Computed values

rhombohedral Zn4Al (R-3m), (01-15) surface plane
functional: DFT-r2SCAN
E_vac − E_F: 4.16 eV

trigonal Ni2ZnGe2 (P-3m1), (11-20) surface plane, treated as non-magnetic
functional: DFT-r2SCAN
E_vac − E_F: 4.70 eV

monoclinic Fe3Co7 (C2/m), (510) surface plane
functional: DFT-r2SCAN
E_vac − E_F: 4.85 eV

cubic Laves phase LaAl2 (Fd-3m), (331) surface
functional: DFT-r2SCAN
E_vac − E_F: 3.09 eV

cubic zirconium dialuminide (Fd-3m), (210) surface plane
functional: DFT-r2SCAN
E_vac − E_F: 3.98 eV

trigonal Pt2In3 (P-3m1), (0001) surface plane
functional: r2SCAN+rVV10
E_vac − E_F: 4.19 eV

tetragonal YRuIn5 (P4/mmm), (101) surface plane
functional: DFT-r2SCAN
E_vac − E_F: 3.48 eV

Zr4GaP (P4/mcc), (101) surface
functional: r2SCAN+rVV10
E_vac − E_F: 3.49 eV

MgZn2-type ScRu2, (11-20) surface plane
functional: r2SCAN+rVV10
E_vac − E_F: 4.22 eV

tetragonal TiIr3Al2 (P4/mmm), (103) surface plane
functional: DFT-r2SCAN
E_vac − E_F: 4.87 eV

Ni5GaAl2 (I4/mmm), (116) surface, no spin
functional: DFT-r2SCAN
E_vac − E_F: 4.72 eV

cubic V6OsSi (Pm-3), (210) surface plane
functional: DFT-r2SCAN
E_vac − E_F: 4.12 eV

YAlSi (I41md), (110) surface
functional: r2SCAN+rVV10
E_vac − E_F: 4.04 eV

AcCu3 (P63/mmc), (11-20) surface
functional: DFT-r2SCAN
E_vac − E_F: 3.41 eV

1T-palladium diselenide, (0001) surface plane
functional: DFT-r2SCAN
E_vac − E_F: 5.30 eV
experiment: PdSe2 (puckered pentagonal layered, Pbca): work function 4.88 eV (film, 20 layers, Kelvin probe force microscopy)

NdTh2N3 (Fddd), (010) surface
functional: DFT-r2SCAN
E_vac − E_F: 2.03 eV